Crystal  Space group  System  Theory  Remark  Result  experiment
C2 Nb6 O5 W1  #156  -  PET-OMAD-S (machine-learned potential)  -  elastic constant C11 370.6 GPa; elastic constant C12 124.1 GPa; elastic constant C13 40.79 GPa; elastic constant C33 76.57 GPa; elastic constant C44 -45.43 GPa  -
1T-niobium(IV) telluride  #164  -  vdW-DF-C09  -  N(EF) 0.697 states/eV per atom; ⟨vF⟩ 4.355 10⁵ m/s  -
lithium metaniobate  #38  -  DFT-PBEsol  -  computed energy band gap 2.41 eV  LiNbO3 (R3c): band gap = 4.0 eV (approximate)
YHfCoNi  Pmc21  -  DFT-PBE  -  density of states within about 0.2 eV of the Fermi energy 0.772 states/eV per atom  -
Ga1 Ge2 Sb1 Te5  #156  -  DFT-PBEsol  -  density of states within about 0.2 eV of the Fermi energy 0.297 states/eV per atom  -
Ag1 O1 Rb1  #129  -  SevenNet-l3i5+D3(BJ) (machine-learned potential)  doubtful: it relaxed to a cell whose proportions differ from the given one's by over 8%  volume per atom 24.2 Å3/atom  Ag1 O1 Rb1 (I-4m2): volume = 24.55 Å³/atom (diffraction)
C4 Ge1 Si5  #160  -  optB88-vdW  -  computed energy band gap 0.00 eV  -
Sb1 Si1 Sr1  #146  -  DFT-HSE06  -  computed energy band gap 0.00 eV  -
Sc2Ta2Al3  P6/mmm  -1% biaxial strain in the (0001) plane  PET-OMat-S (machine-learned potential)  -  E_strain 3.139 meV per atom; average in-plane stress (tensile positive) -2.801 GPa  -
nickel  -  -  MACE-MPA-0 (machine-learned potential)  -  G_VRH 94.92 GPa; aggregate Young's modulus Y (VRH) 248.4 GPa; elastic constant C11 290.1 GPa; elastic constant C12 179.1 GPa; elastic constant C44 136.0 GPa  shear modulus = 80 GPa, Young's modulus = 210 GPa (fcc), C11 = 246.5 GPa (single crystal, 293 K, adiabatic), C12 = 147.3 GPa (fcc), C44 = 125 GPa (fcc)
GaAl2N3  P3m1  -  LAK  -  hole effective mass (harmonic mean over directions) 0.759 m_e  -
Al3 As2 P1  #156  -  DFT-r2SCAN  -  computed lowest direct band-gap energy E_dir 2.713 eV  -
Au1 Cu3  #166  -  EAM (force field)  -  volume per atom 13.5 Å3/atom  Au1 Cu3 (Pm-3m): volume = 13.08 Å³/atom (diffraction)
Cl1 N1 Os2 P2  #7  -  SevenNet-0 (machine-learned potential)  -  formation enthalpy -0.04 eV per atom  -
O8 Si2 Sn1 Ti1  #143  -  DFT-PBEsol  -  lattice parameter a 5.308 Å; unit cell dimension c 9.424 Å; density ρ 2.533 g cm⁻³; mean nearest-neighbour (NN) spacing 1.703 Å; distance from oxygen to the closest atom in its first coordination shell 1.613 Å; maximum first-shell bond length around oxygen 1.939 Å  -
S2 Se3 Sn5  #12  -  DFT-PBEsol  -  computed energy band gap 0.00 eV  -
monoclinic cobalt diantimonide  #14  -  DFT-PBE  doubtful: it includes the strain energy of another functional's geometry  formation enthalpy -0.16 eV per atom  formation enthalpy = -54 kJ/mol (298 K)
O6 Sn1 Sr2 Ti1  #123  -  DFT-PBE  -  computed lowest direct band-gap energy E_dir 2.807 eV  -
Nb1 Ru2  #227  -  DFT-PBEsol  -  lattice parameter a 7.137 Å; density ρ 10.78 g cm⁻³; mean nearest-neighbour (NN) spacing 2.668 Å  -
Mo3 Te8 W1  #25  biaxially strained by +2% in the (010) plane  rev-vdW-DF2  -  E_strain 9.395 meV per atom; average in-plane stress (tensile positive) 2.834 GPa  -
C2 Hf3 N6 Nb5  #38  biaxially strained by +2% in the (001) plane  DFT-PBE  -  density of states within about 0.4 eV of the Fermi energy 0.373 states/eV per atom; average in-plane stress (tensile positive) 9.600 GPa  -
galena (lead sulphide)  #225  biaxially strained by -0.5% in the (001) plane  GLLB-SC  -  computed lowest direct band-gap energy E_dir 1.200 eV  unstrained PbS (rocksalt, Fm-3m): smallest direct gap = 0.41 eV (300 K)
Hg4 Se1 Te3  #156  -  DFT-r2SCAN  -  min. optical phonon freq. at Γ (imag. as negative) 16.51 cm^-1  -
Ge3 Hf1 Si2  #8  -  PET-OMAD-S (machine-learned potential)  -  G_VRH 27.68 GPa; aggregate Young's modulus Y (VRH) 73.26 GPa; Voigt-Reuss-Hill Poisson ratio ν_VRH 0.323; speed of sound (longitudinal, polycrystalline) 4.102 km/s; transverse wave speed cT in a polycrystalline solid 2.097 km/s; Debye temperature from elastic constants 258.1 K  -
Ag2 Hg1 Sr1  #63  ε = +3.6% along [001], all other strain components zero  DFT-PBE  doubtful  E_strain 5.643 meV per atom  -
Pt3 Ru5  #25  ε_[100] = -1%, uniaxial  DFT-PBE  -  density of states within about 0.2 eV of the Fermi energy 1.201 states/eV per atom; E_strain 1.648 meV per atom; uniaxial stress (tension positive) -3.722 GPa  -
Ba2BiTaO6  Pmm2  -  DFT-PBE  -  conduction-band effective mass 1.15 m_e  -
Co1 Fe2 Ni1  #119  ε_[110] = +2.4%, uniaxial  PET-OMat-S (machine-learned potential)  -  E_strain 3.670 meV per atom; uniaxial stress (tension positive) 4.158 GPa  -
tin(II) selenide  -  two-dimensional (2D) nanosheet  DFT-PBE  -  min. optical phonon freq. at Γ (imag. as negative) 50.75 cm^-1  -
Bi1 Ga1 Ge2 Te5  #156  -  DFT-PBEsol  doubtful: it includes the strain energy of another functional's geometry  formation enthalpy -0.16 eV per atom  -
Bi2S3  -  sheet  DFT-PBE  -  EA 5.64 eV  -
Ge2 Si2 Ti1 V1  #5  strained +3.6% in shear between [010] and [100]  DFT (LDA)  -  density of states within about 0.2 eV of the Fermi energy 0.362 states/eV per atom  -